HSE06 gives CaCu$_{3}$Sn$_{4}$O$_{12}$ [Im$\bar{3}$] a calculated widest gap in the density of states around E$_{F}$ of 3.231 eV, a calculated ε(lowest unoccupied) − ε(highest occupied) of 3.231 eV and a maximum local spin moment of 0.748 Bohr magnetons.
Experimentally, undoped Ag2SeO3 (P21/c) has a band gap of 3.72 eV (powder, diffuse reflectance). DSH predicts that a substitutional P impurity at the O site (PO) (site 3 of 3) in silver selenite [P2$_{1}$/c] (4.17% P substitution) has a calculated widest gap in the density of states around E$_{F}$ of 1.985 eV, a calculated ε(lowest unoccupied) − ε(highest occupied) of 1.434 eV, a total spin magnetic moment of the cell of 1 Bohr magnetons and a maximum local spin moment of 0.239 Bohr magnetons.
HSE06+D3(BJ) predicts that ordered InSe$_{0.75}$S$_{0.25}$ [R3m] has a calculated widest gap in the density of states around E$_{F}$ of 1.251 eV and a calculated ε(lowest unoccupied) − ε(highest occupied) of 1.251 eV.
HSE06 predicts that Zn$_{3}$S$_{2}$Se [Pm] has a calculated widest gap in the density of states around E$_{F}$ of 2.863 eV and a calculated ε(lowest unoccupied) − ε(highest occupied) of 2.863 eV.
HSE06 gives a neutral P vacancy (site 3 of 4) in In2Ga5P4As3 [Cm] (28-atom cell) a calculated widest gap in the density of states around E$_{F}$ of 0.532 eV and a calculated ε(lowest unoccupied) − ε(highest occupied) of 0.000 eV.
HISS predicts that a substitutional Si impurity at the Ge site (SiGe) in Cu$_{2}$GeO$_{3}$ [Cc] (16.7% Si substitution) has a calculated widest gap in the density of states around E$_{F}$ of 2.772 eV and a calculated ε(lowest unoccupied) − ε(highest occupied) of 2.772 eV.
r2SCAN0 predicts that Pb substituting for Sn in RbSnBi [P63mc] (1 in 8) has a calculated widest gap in the density of states around E$_{F}$ of 0.580 eV and a calculated ε(lowest unoccupied) − ε(highest occupied) of 0.580 eV.
HSE12s predicts that Bi at the Al position in WAlO4 [C2/m] (site fraction 1/8) has a calculated widest gap in the density of states around E$_{F}$ of 1.665 eV and a calculated ε(lowest unoccupied) − ε(highest occupied) of 1.665 eV.